Calculated properties

compound & space group & case & functional & remark & result & measured \\
\hline
Co$_{2}$Pd & P$\bar{3}$m1 & biaxial ε$_{∥}$ = +1.5%, (0001) plane & DFT (PBEsol) & - & density of electronic states g(E) within roughly 0.2 eV on either side of the Fermi level 0.840 states/eV per atom; Fermi velocity averaged over the Fermi surface 3.827 10⁵ m/s; spin polarisation near the Fermi level -60.66 %; largest single-site spin moment (m$_{max}$) 1.792 Bohr magnetons & - \\
L12 Ag$_{3}$In & - & - & revPBE & doubtful & density of electronic states g(E) within roughly 0.2 eV on either side of the Fermi level 0.323 states/eV per atom & - \\
Pd$_{2}$GeSi & P2$_{1}$/m & biaxial ε$_{∥}$ = +2.25%, (010) plane & DFT (PBEsol) & - & density of electronic states g(E) within roughly 0.2 eV on either side of the Fermi level 0.277 states/eV per atom; elastic strain energy 3.533 meV atom⁻¹; average in-plane stress (tensile positive) 1.849 GPa & - \\
Nb2SeS & P-6m2 & - & DFT (PBEsol) & - & density of electronic states g(E) within roughly 0.2 eV on either side of the Fermi level 0.740 states/eV per atom; Fermi velocity averaged over the Fermi surface 4.500 10⁵ m/s & - \\
delta1-MoN & - & - & r2SCAN meta-GGA & - & density of electronic states g(E) within roughly 0.2 eV on either side of the Fermi level 0.540 states/eV per atom; Fermi velocity averaged over the Fermi surface 6.410 10⁵ m/s & - \\
SnGe & F$\bar{4}$3m & biaxial ε$_{∥}$ = -1.5%, (001) plane & DFT-LDA & - & density of electronic states g(E) within roughly 0.2 eV on either side of the Fermi level 0.018 states/eV per atom; elastic strain energy 3.883 meV atom⁻¹; average in-plane stress (tensile positive) -1.570 GPa & - \\
Mo3IrCuAl3 & P3m1 & - & DFT (PBE) & - & density of electronic states g(E) within roughly 0.2 eV on either side of the Fermi level 0.540 states/eV per atom & - \\
V & Im$\bar{3}$m & - & DFT (PBEsol) & - & density of electronic states g(E) within roughly 0.2 eV on either side of the Fermi level 1.709 states/eV per atom; Fermi velocity averaged over the Fermi surface 4.091 10⁵ m/s; VRH shear modulus G 35.32 GPa; Young's modulus E in the Hill approximation 100.0 GPa; C$_{11}$ 291.2 GPa; C$_{12}$ 151.6 GPa & shear modulus = 46.7 GPa (A2), Young's modulus = 136 GPa, C11 = 228 GPa (cubic, single crystal, 293 K), C12 = 118.7 GPa (single crystal, 298 K, adiabatic) \\
CsK & Pm$\bar{3}$m & biaxial ε$_{∥}$ = -3%, (001) plane & LAK & - & density of electronic states g(E) within roughly 0.2 eV on either side of the Fermi level 0.878 states/eV per atom; Fermi velocity averaged over the Fermi surface 4.764 10⁵ m/s; elastic strain energy 0.038 meV atom⁻¹; average in-plane stress (tensile positive) -0.012 GPa & - \\
NiTe & - & 2D slab, in-plane strain: +1.2%, biaxial & DFT (PBE) & - & density of electronic states g(E) within roughly 0.2 eV on either side of the Fermi level 0.926 states/eV per atom; average in-plane stress (tensile positive) 0.565 N/m & - \\
Pt2Pd2GeSi3 & Pm & -2.4% biaxial strain in the (001) plane & DFT (PBEsol) & - & density of electronic states g(E) within roughly 0.2 eV on either side of the Fermi level 0.303 states/eV per atom; elastic strain energy 12.89 meV atom⁻¹; average in-plane stress (tensile positive) -5.749 GPa & - \\
Ba₂CoMoO₆ & Fm3̄m & - & DFT (PBEsol) & not the ground state & density of electronic states g(E) within roughly 0.2 eV on either side of the Fermi level 0.456 states/eV per atom; spin polarisation near the Fermi level -100 %; largest single-site spin moment (m$_{max}$) 2.695 Bohr magnetons & ordered moment = 2 μB (for Co, 4 K, neutron diffraction) \\